Computed values

| Formula | Symmetry | System | Method | Remark | Theoretical maximum bandgap in the neighbourhood of the Fermi energy [eV] | Theoretical energy gap between occupied and unoccupied states [eV] | experiment |
|---|---|---|---|---|---|---|---|
| CdCaO2 | P-4m2, No. 115 | point defect V_Ca^{×}, 32 atoms per supercell | revTPSS | - | 1.266 | 0.000 | undoped Cd0.5Ca0.5O (alloy, Fm-3m): optical gap 2.83 eV |
| stishovite (SiO2) | P42/mnm | Sb substituting for Si, 1 in 8 | GGA-PBE | - | 2.066 | 0.000 | undoped SiO2 (P42/mnm): optical gap 8.75 eV (single crystal, 290 K, optical absorption threshold) |
| Ge3Si | Cm | - | HSE06@PBE | - | 0.874 | 0.874 | - |
| GaAl5Sb6 | P3m1, No. 156 | point defect Si_Al (site 1 of 5), substitution level 1/15 | SCAN | - | 0.583 | 0.000 | - |
| Hf2Si3C5 | Cm, No. 8 | vanadium replacing hafnium (site 1 of 2), substitution level 1/6 | WC | doubtful: the moment doesn't fit the electron count, so bands are partly filled on this k-mesh | 0.313 | 0.000 | - |
| SnGeSiN4 | Cc, No. 9 | - | TPSS | - | 1.614 | 1.614 | - |
| delafossite CuRhO2 | R-3m, No. 166 | point defect Zn_Cu, substitution level 1/7 | GGA-PBEsol | - | 0.571 | 0.000 | CuRhO2 (R-3m): optical gap 1.9 eV (roughly, at an unstated temperature, by diffuse reflectance, on a powder) |
| ScAlN2 | P3m1 | - | r²SCAN | - | 3.570 | 3.570 | - |
| ZnSiH6 | Imma, No. 74 | point defect F_H (next to 1 Si), substitution level 1/24 | HSE06 | - | 2.599 | 2.599 | - |
| GeTe | - | point defect Ga_Ge in a sheet, x_Ga = 5.56% | GGA-PBEsol | - | 0.426 | 0.000 | - |
| Sr2Si | Pnma | P substituting for Si, 25% P | GGA-PBEsol | - | 0.335 | 0.000 | - |
| BaSrCa2N2Cl2 | R3m, No. 160 | - | r²SCAN | - | 1.823 | 1.823 | - |